| Crystal | Space group | Case | Method | Remark | Result | expt. |
|---|---|---|---|---|---|---|
| ZnCo$_{3}$F$_{8}$ | P2/m, no. 10 | +3% strain along [010], no Poisson relaxation | DFT-PBEsol | - | calculated band gap 0.26 eV | - |
| beta-Sn | I4$_{1}$/amd, no. 141 | - | DFT-PBE | - | lattice constant a 5.932 Å; lattice constant c 3.227 Å; density 6.944 g/cm³; mean distance to the nearest neighbour 3.074 Å; shortest distance from Sn to its first shell of neighbours 3.074 Å; longest distance from Sn to its first shell of neighbours 3.227 Å | a = 5.831, c = 3.176 Å (white), density 7.3 g/cm³ (white tin (β, body-centred tetragonal)) |
| NbTaNa$_{2}$O$_{6}$ | R3, no. 146 | +2% biaxial strain parallel to (0001) | DFT-PBE | - | volume 13.6 Å³/atom | - |
| YCuSe2 | P21/c | +3% biaxial strain in the (100) plane, other dimensions held | PET-OMat-S+D3(BJ) (machine-learned potential) | - | energy relative to the unstrained cell 19.02 meV/atom; mean in-plane stress, positive in tension 4.632 GPa | - |
| FeCrAs$_{2}$ | P$\bar{3}$m1, no. 164 | +1.5% biaxial strain in (0001), no Poisson relaxation | WC | - | net moment 0.62 μB/atom | - |
| thenardite (Na$_{2}$SO$_{4}$) | - | uniaxially strained by +1% along [100] | DFT (LDA) | - | calculated band gap 5.22 eV | - |
| NbTaCs$_{2}$O$_{6}$ | P4/mmm, no. 123 | - | DFT-PBE | doubtful: it includes the strain energy of another functional's geometry | energy of formation -2.27 eV/atom | - |
| Li4Rh2ZnPb | R3m | - | MACE-MPA-0 (machine-learned potential) | - | energy of formation -0.30 eV/atom | - |
| Pb4S3Se | Cmmm | -1.5% biaxial strain in the (001) plane | DFT-PBE | - | volume 27.3 Å³/atom | - |
| ordered MoSe$_{0.5}$Te$_{1.5}$ | - | free-standing 2D crystal, -0.5% in-plane uniaxial strain perpendicular to the shortest lattice vector | optB88-vdW | - | calculated band gap 1.24 eV | - |
| Pb$_{3}$Si | P$\bar{4}$m2, no. 115 | - | PET-OMAD-S (machine-learned potential) | - | volume 35.3 Å³/atom | - |
| MoWTaP$_{3}$ | Amm2, no. 38 | - | DFT-r2SCAN | - | density of states within about 0.2 eV of the Fermi level 0.412 states/eV per atom | - |
| NbTl$_{3}$Se$_{4}$ | I$\bar{4}$3m, no. 217 | +2% biaxial strain parallel to (110) | DFT-PBE | - | energy relative to the unstrained cell 1.658 meV/atom; mean in-plane stress, positive in tension 0.414 GPa | - |
| NbHf$_{2}$TiO$_{8}$ | Pmmm, no. 47 | - | DFT (LDA) | - | lattice constant a 3.082 Å; lattice constant b 6.652 Å; lattice constant c 6.721 Å; density 7.540 g/cm³; mean distance to the nearest neighbour 2.002 Å | - |
| Ni$_{2}$PtCo | P4mm, no. 99 | - | MACE-MPA-0 (machine-learned potential) | - | bulk modulus 220 GPa | - |
| ordered ZnSe$_{0.5}$Te$_{0.5}$ | P$\bar{4}$m2, no. 115 | - | rSCAN | - | calculated band gap 1.34 eV | ZnSe0.5Te0.5 (alloy, F-43m): band gap 2.3 eV |
| ordered CuS$_{0.5}$Se$_{0.5}$ | P3m1, no. 156 | - | DFT-PBEsol | - | volume 17.6 Å³/atom | - |
| Cu2CdSnO4 | P312 | +3% biaxial strain in the (10-10) plane, other dimensions held | DFT-PBEsol | doubtful | energy relative to the unstrained cell 23.81 meV/atom | - |
| CuPt-ordered Ga2PAs | R3m | - | DFT-PBEsol | - | bulk modulus 77 GPa | - |
| W2S3Se | - | sheet, +0.5% uniaxial strain along a shortest lattice vector | PW91 | doubtful | ionization energy 5.45 eV | - |
| B2 AgCd | - | - | DFT-r2SCAN | - | volume 18.7 Å³/atom | volume 18.46 Å³/atom (diffraction) |
| Hf$_{2}$LaKO$_{6}$ | Amm2, no. 38 | with the lattice vectors of KLaTi$_{2}$O$_{6}$ | DFT-r2SCAN | - | calculated smallest direct gap 4.287 eV | - |
| CrBr2 | P-3m1 | - | PBE+D3(BJ) | - | density 4.746 g/cm³; mean distance to the nearest neighbour 2.636 Å; lattice constant a 3.762 Å; lattice constant c 6.044 Å; shortest distance from Cr to another atom 2.636 Å | CrBr2 (monoclinic, C2/m): density 4.37 g/cm³ (from X-ray cell) |
| AlNaRb$_{2}$F$_{6}$ | Fm$\bar{3}$m, no. 225 | with the lattice vectors of K$_{2}$NaAlF$_{6}$ | DFT-r2SCAN | - | mean distance to the nearest neighbour 2.061 Å; mean distance from the Rb site to its 12 nearest neighbours 2.860 Å | - |